Calculated properties

orthorhombic sodium zinc fluoride [Pnma] / r2SCAN / heat of formation: -2.77 eV per atom [experiment: formation enthalpy = -1344 kJ/mol (powder, 298 K, solution calorimetry in nitric acid)]
orthorhombic CaYO(BO3) [Pnma] / r2SCAN / heat of formation: -3.38 eV per atom
cubic barium tin niobium oxide Ba2SnNbO6 [Fm-3m] / r2SCAN / heat of formation: -2.73 eV per atom
Na2HgF4 [Pnma] / r2SCAN / heat of formation: -2.36 eV per atom
triclinic scandium aluminum oxide ScAl3O6 [P1] / r2SCAN / heat of formation: -3.30 eV per atom
alpha-BaZr(PO4)2 / r2SCAN / heat of formation: -3.08 eV per atom
AlSi7O5N7 [P1] / r2SCAN / heat of formation: -1.97 eV per atom
olivine-type Mg2GeS4 / r2SCAN / heat of formation: -1.17 eV per atom